Computed values

cesium platinum selenide (Cs2Pt3Se4) (Fmmm) | PBE | volume per atom 31.4 A^3/atom
SO2 (Aea2) | rev-vdW-DF2 | volume per atom 17.8 A^3/atom; vs experiment: volume 18.45 Å³/atom (143 K, diffraction)
cerium platinum silicide (Ce2Pt3Si5) (Ibam) | r2SCAN | volume per atom 17.7 A^3/atom
yttrium cobalt titanium oxide (Y2CoTiO6) (P21/c) | r2SCAN+U | volume per atom 11.4 A^3/atom
lithium iron aluminum oxide (Li5Fe2Al3O10) (C2/m) | r2SCAN+U | volume per atom 8.5 A^3/atom
cotunnite-type PbF2 | r2SCANh | volume per atom 15.9 A^3/atom; vs experiment: volume 16.01 Å³/atom (diffraction)
SrV2(P2)(PO4)2 (C2/m) | r2SCAN+U | volume per atom 15.6 A^3/atom
AgSrSF (P4/nmm) | r2SCAN | volume per atom 18.8 A^3/atom